DFT results

Measurements on AgI (F-43m) find a = 6.502 Å (sphalerite). Within PBE0, γ-AgI is found to have a cell parameter a of 6.620 Å. When CsAuI3 (I4/mmm) is measured, the volume is 41.49 Å³/atom (297 K, diffraction). mixed-valence perovskite CsAuI3 was studied in rev-vdW-DF2, where its atomic volume equals 40.7 Å3/atom. Experiment gives MgF2 (P42/mnm) a highest zone-centre phonon of 515 cm⁻¹ (polarized Raman scattering at room temperature). Within AM05, rutile MgF2 (remark: without LO-TO splitting) is found to have a top zone-centre optical mode of 492 cm^-1. Measurements on MgO (Fm-3m) find a volume of 9.44 Å³/atom (diffraction). Within B3LYP, MgO in Fm-3m is found to have an atomic volume of 9.4 Å3/atom. Experiment gives InCl3 (C2/m) a formation enthalpy of -128.4 kcal/mol (298 K). InCl3 in C2/m, #12 was studied in BEEF-vdW, with its ensemble's spread, where its ΔHf equals -1.25 eV per atom. zircon-type GdVO4 was studied in rev-vdW-DF2, where its C33 equals 293 GPa, its C44 equals 42.8 GPa and its C66 equals 13.7 GPa. When BaZrO3 (Pm-3m) is measured, the formation enthalpy is -1780 kJ/mol, or -3.689 eV/atom (298 K, Barin's thermochemical tables). cubic BaZrO3 in Pm-3m, #221 was studied in MACE-MPA-0 (a learned potential that was trained on PBE), at its own relaxed structure and not DFT's, where its ΔHf equals -3.17 eV per atom. In the lab, Ca2Fe2O5 (Pnma) shows a = 5.426, c = 5.597 Å (powder, 295 K, X-ray Rietveld refinement, on the paper's own axes). Within PBE0, Ca2Fe2O5 in Pnma, #62 is found to have a cell parameter a of 5.440 Å, a b lattice parameter of 14.681 Å and a length of lattice vector c of 5.586 Å. When LaAg (Pm-3m) is measured, the C11 is 60.3 GPa (270 K, elastic constant measurement) and the C12 is 43.2 GPa (270 K, elastic constant measurement). Within PBEsol, B2 LaAg is found to have a polycrystalline shear modulus G of 14.8 GPa, a polycrystalline elastic modulus E of 40.9 GPa, an isotropic transverse contraction ratio of 0.383, a C11 of 68.0 GPa, a C12 of 53.6 GPa and a C13 of 53.6 GPa. rhombohedral PrAlO3 was studied in B3LYP, where its bulk elastic modulus equals 193 GPa. Measurements on Cs2AgBiBr6 (Fm-3m) find a = 11.29 Å (293 K, powder X-ray diffraction). cubic Cs2AgBiBr6 was studied in r2SCANh, where its cell parameter a equals 11.336 Å. CaWO4 in I41/a was studied in PBE0, where its highest zone-centre mode frequency (LO/TO splitting included) equals 949 cm^-1. Within r2SCAN+D3, Cs2W3O9(TeO3) in P6_3, #173 is found to have a static dielectric constant of 21.1. When La2Ti2O7 (P21) is measured, the volume is 12.65 Å³/atom (diffraction). monoclinic La2Ti2O7 was studied in optB88-vdW, where its atomic volume equals 12.8 Å3/atom. Experimentally, Ti4O7 (P-1) has a = 5.593 Å (X-ray diffraction, on the paper's own axes). Magnéli phase Ti4O7 was studied in HSE06+D3, where its cell parameter a equals 5.549 Å, its b lattice parameter equals 6.908 Å, its length of lattice vector c equals 7.029 Å, its interaxial angle alpha equals 64.36 deg, its lattice angle β equals 71.38 deg and its lattice angle γ equals 75.50 deg. As measured, ZrIr (Pm-3m) has a = 3.318 Å (B2). CsCl-type ZrIr was studied in HSEsol, where its cell parameter a equals 3.264 Å. Within r2SCAN, beta-SrCN2 in R-3m, #166 is found to have a cohesive energy E_coh of 5.73 eV per atom. Experiment gives PtS (P42/mmc) a volume of 18.36 Å³/atom (diffraction). Within BLYP, tetragonal PtS is found to have an atomic volume of 20.2 Å3/atom. Experiment gives EuSe (Fm-3m) a saturation moment per atom of 3.35 μB (0 K). rock-salt EuSe in Fm-3m was studied in BEEF-vdW, where its magnetic moment per atom equals 3.50 μ_B/atom. Experimentally, ZrV2 (Fd-3m) has a Debye temperature of 219 K (Laves phase, calorimetric). C15 ZrV2 in Fd-3m, #227 was studied in BEEF-vdW, where its P-wave velocity equals 4.85 km s⁻¹, its speed of sound (shear) equals 1.14 km s⁻¹ and its θ_Debye equals 151 K. h-LuMnO3 in P6_3cm, #185 was studied in optB86b-vdW, where its C33 equals 348 GPa, its C44 equals 94.9 GPa and its C66 equals 53.9 GPa. Within optB88-vdW, K2PdSe10 in Pbam, #55 is found to have a ΔHf of -0.40 eV per atom. As measured, YbP (Fm-3m) has a volume of 21.39 Å³/atom (diffraction). Within revTPSS, rock-salt YbP is found to have an atomic volume of 21.4 Å3/atom. In experiments on SrCO3 (Pnma), the shear modulus is 32 GPa (strontianite (aragonite type), single crystal, 298 K, aggregate from single-crystal stiffnesses, Brillouin spectroscopy). strontianite (SrCO3) was studied in PBE0, where its polycrystalline shear modulus G equals 31.5 GPa, its polycrystalline elastic modulus E equals 80.7 GPa, its isotropic transverse contraction ratio equals 0.280, its C11 equals 75.2 GPa, its C12 equals 31.3 GPa and its C13 equals 40.5 GPa.